| Crystal | Space group | Case | Method | Remark | Result | experiment |
|---|---|---|---|---|---|---|
| trigonal TlAlPAs | P3m1 | (11-20) surface, 8.2 Å film | PBE+D3 | - | CBM depth below vacuum 4.18 eV | - |
| monoclinic tin germanide Sn3Ge2 | Cm | - | HSE | doubtful: the step to a band edge, which was taken from another method's bands, may not hold here | theoretical highest occupied to lowest unoccupied eigenvalue gap 0.000 eV | - |
| trigonal Ga2AlBAs4 | P3m1 | (11-20) surface, 5.8 Å film | r²SCAN | - | CBM depth below vacuum 4.87 eV | - |
| trigonal magnesium zinc oxide MgZnO2 | P3m1 | (11-20) surface, 6.5 Å film | GGA-PBE | - | theoretical smallest valence-to-conduction band gap at the same k-point 2.305 eV | MgZnO2 (alloy, P63mc): band gap = 4.5 eV (film) |